{"formula": "BaGeMn", "sg": "P4/nmm", "xc": "r2SCAN+rVV10", "calculated energy gap [eV]": 0.00}
{"formula": "AlPd2", "sg": "I4/mmm", "case": "on the lattice of AlAu2", "xc": "DFT-PBEsol", "lowest ω_opt(Γ) (< 0 if imaginary) [cm⁻¹]": 94.20}
{"formula": "MoV6", "sg": "R-3", "case": "-1.5% biaxial strain in the (0001) plane", "xc": "hybrid DFT (HSE06)", "DOS within ~0.2 eV of EF [states/eV per atom]": 0.948, "strain energy Es [meV/atom]": -4.223, "average in-plane normal stress (+ tensile, − compressive) [GPa]": 3.955}
{"formula": "cubic perovskite LiO3Ta", "xc": "hybrid DFT (HSE06)", "volume per atom [Å3/atom]": 12.1, "experiment": "LiO3Ta (R3c): volume 10.57 Å³/atom (293 K, diffraction)"}
{"formula": "Ta2RuAl3", "sg": "R-3m", "xc": "DFT (LDA)", "calculated energy gap [eV]": 0.00}
{"formula": "LaPb2PdSi", "sg": "I4mm", "xc": "PET-MAD-S 1.6 (machine-learned potential)", "volume per atom [Å3/atom]": 24.6}
{"formula": "As2ScV2Zr", "sg": "I4mm", "xc": "PET-OMAD-S (machine-learned potential)", "compression modulus [GPa]": 141}
{"formula": "SrCa2Al", "sg": "P4mm", "xc": "PET-OMAD-S (machine-learned potential)", "VRH shear modulus G [GPa]": 12.02, "Young's modulus (Voigt–Reuss–Hill average) [GPa]": 30.32, "elastic modulus C11 [GPa]": 36.01, "elastic modulus C12 [GPa]": 12.18, "elastic modulus C13 [GPa]": 18.00, "elastic modulus C33 [GPa]": 23.54}
{"formula": "Fe2Ga2S5", "sg": "P-3m1", "xc": "rVV10", "remark": "not the ground state", "net magnetic moment μ [Bohr magnetons per atom]": 0.81}
{"formula": "Ga2S2Te", "sg": "Cc", "xc": "PET-MAD-S 1.6 (machine-learned potential)", "lowest ω_opt(Γ) (< 0 if imaginary) [cm⁻¹]": 55.90}
{"formula": "CuNbO3", "sg": "C2/m", "case": "+3% biaxial strain in the (100) plane", "xc": "r2SCAN+D3(BJ)-ATM", "remark": "doubtful", "⟨ε∞⟩": 5.691, "direction-averaged n(0)": 2.385}
{"formula": "ordered PbSe0.2Te0.8", "sg": "C2/m", "case": "+3% biaxial strain in the (010) plane, other dimensions held", "xc": "hybrid DFT (HSE06)", "average distance from each atom to its closest neighbor [Å]": 3.248, "shortest Se–neighbor distance in the first coordination shell [Å]": 3.174, "maximum first-shell Se–neighbour separation r_max [Å]": 3.245}